antiperovskite Gd$_{3}$AlC
functional: LDA
net magnetic moment μ: 4.25 Bohr magnetons per atom

WMo3Te8 (Pm)
functional: r²SCAN+D3(BJ)
atomic volume: 25.8 A^3/atom

cubic barium plumbate (Pm$\bar{3}$m)
functional: GGA-PBEsol
lattice parameter a: 4.294 Å
ρ: 8.235 g/cm^3
mean nearest-neighbour (NN) spacing: 2.325 Å
experiment: a = 4.273 Å (cubic perovskite), density = 8.3 g/cm³ (perovskite)

C3Si2 (R3m), +1% biaxial strain in the (0001) plane
functional: GGA-PBEsol
atomic volume: 9.9 A^3/atom

PbGeSi (P3m1), fixed SnGeSi cell
functional: RPBE
mean density of states in a window of roughly ±0.4 eV centred on E$_{F}$: 0.180 states/eV per atom

Al3BN4 (P-43m), +1.2% biaxial strain in the (001) plane
functional: r²SCAN
electron band mass: 0.47 m_0

K2NiF4-type Ba$_{2}$RuO$_{4}$ (I4/mmm)
functional: GGA-PBEsol
atomic volume: 14.7 A^3/atom

AlN (F-43m), -1.6% biaxial strain in the (001) plane
functional: r²SCAN
ΔE vs. the undeformed cell: 5.231 meV/atom
average in-plane stress (σ$_{xx}$ + σ$_{yy}$)/2 (tensile > 0): -5.145 GPa

YTl$_{3}$ (Pm$\bar{3}$m), fixed YIn$_{3}$ cell
functional: r²SCAN
mean density of states in a window of roughly ±0.2 eV centred on E$_{F}$: 0.417 states/eV per atom

Sr$_{3}$Mg$_{3}$N$_{4}$ (P2/m)
functional: PET-OMat-S (machine-learned potential)
atomic volume: 18.7 A^3/atom

chalcopyrite ZGP, [001] axis strained uniaxially by +1.5%
functional: GGA-PBEsol
theoretical band gap: 1.09 eV
experiment: unstrained ZnGeP2 (I-42d): band gap = 2.0 eV (single crystal, absorption edge and electroreflectance)

ZrMo$_{2}$ Laves phase
functional: PW91
mean density of states in a window of roughly ±0.2 eV centred on E$_{F}$: 0.563 states/eV per atom

Ag$_{2}$AuSn (P3m1)
functional: GGA-PBEsol
formation enthalpy: 0.06 eV/atom

Fe$_{8}$CuNi$_{3}$ (P$\bar{3}$m1)
functional: WC
remark: doubtful
mean density of states in a window of roughly ±0.4 eV centred on E$_{F}$: 1.481 states/eV per atom
spin polarisation in the vicinity of the Fermi level: 1.49 %
largest local spin magnetic moment μ$_{spin}$: 2.270 μB

HfSeTe, two-dimensional crystal
functional: PET-OMAD-S (machine-learned potential)
minimum optical phonon frequency ω$_{min}$ at the Γ point (imaginary modes negative): 89.72 cm^-1

NaLiTa2S6 (Cmmm)
functional: GGA-PBEsol
formation enthalpy: -0.93 eV/atom